Compound & Symmetry & Method & Volume per atom [Å³ per atom] & experiment \\
\hline
KZr$_4$In$_3$ & #115 & r2SCAN+rVV10 & 28.5 & - \\
SiAs$_2$Se$_4$ & #84 & r2SCAN+rVV10 & 29.1 & - \\
LaO(O$_3$) & #54 & DFT (r2SCAN) & 14.3 & - \\
Tl$_4$HfS$_4$ & #14 & r2SCAN+rVV10 & 28.7 & Tl4HfS4 (P-1): volume = 26.25 Å³/atom (296 K, diffraction) \\
OsIr2 & I4/mmm & r2SCAN+rVV10 & 14.0 & - \\
Hf4Zr8C8S5 & R3m & DFT (r2SCAN) & 15.1 & - \\
CaGeO$_3$ perovskite & #62 & DFT (r2SCAN) & 10.4 & volume = 10.32 Å³/atom (diffraction) \\
Ca$_6$Ga$_2$As$_2$Se$_5$ & #160 & r2SCAN+rVV10 & 24.8 & - \\